{"compound": "orthorhombic-I zirconia", "method": "MACE-MPA-0 (machine-learned potential)", "volume per atom [A^3/atom]": 11.7, "expt.": "ZrO2 (P21/c): volume = 11.72 Å³/atom (diffraction)"}
{"compound": "Sr2IrPtSi2", "space_group": "P-4m2", "system": "+5.4% shear strain between [100] and [001]", "method": "PBEsol+SOC", "density of states within about 0.2 eV of the Fermi energy [states/eV per atom]": 0.341}
{"compound": "tungsten diarsenide", "space_group": "Cmc21", "system": "-1% strain applied along the [001] axis", "method": "r²SCAN-L", "density of states within about 0.2 eV of the Fermi energy [states/eV per atom]": 0.200}
{"compound": "CaSnC2O6", "space_group": "R-3", "system": "(0001) biaxial strain, ε = -1.5%", "method": "SCAN", "remark": "doubtful", "directional harmonic mean hole mass ⟨1/mh*⟩⁻¹ [m_e]": 2.579}
{"compound": "Ti4W5", "space_group": "I4/mmm", "method": "optPBE-vdW", "theoretical electronic band gap [eV]": 0.00}
{"compound": "C4H5BrN2O", "space_group": "P-1", "system": "(001) biaxial strain, ε = -1%", "method": "rVV10", "directional harmonic mean hole mass ⟨1/mh*⟩⁻¹ [m_e]": 3.114, "E_strain [meV/atom]": 0.190, "mean in-plane stress (negative in compression) [GPa]": -0.261}
{"compound": "Cs3NaAu2Sb2", "space_group": "Pm", "method": "r2SCAN meta-GGA", "electron effective mass m* [m_e]": 0.47}
{"compound": "SrAgSn", "space_group": "P-6m2", "method": "DFT (PBEsol)", "formation energy [eV atom⁻¹]": -0.53}
{"compound": "TaZn7", "space_group": "Fm-3m", "method": "HSE06 hybrid DFT", "theoretical electronic band gap [eV]": 0.00}
{"compound": "Cu5AgNi2", "space_group": "I4/mmm", "method": "SevenNet-l3i5 (machine-learned potential)", "shear modulus (VRH average) [GPa]": 52.86, "modulus of elasticity (Hill average) [GPa]": 142.5, "single-crystal elastic constant C11 [GPa]": 199.6, "single-crystal elastic constant C12 [GPa]": 135.6, "single-crystal elastic constant C13 [GPa]": 137.1, "single-crystal elastic constant C33 [GPa]": 190.1}
{"compound": "chalcopyrite cadmium tin arsenide", "system": "(110) biaxial strain, ε = +0.75%", "method": "DFT (PBEsol)", "E_strain [meV/atom]": 0.876, "mean in-plane stress (negative in compression) [GPa]": 0.742}
{"compound": "CsCdInCl6", "space_group": "P312", "method": "AM05", "remark": "doubtful", "directional harmonic mean hole mass ⟨1/mh*⟩⁻¹ [m_e]": 7.499}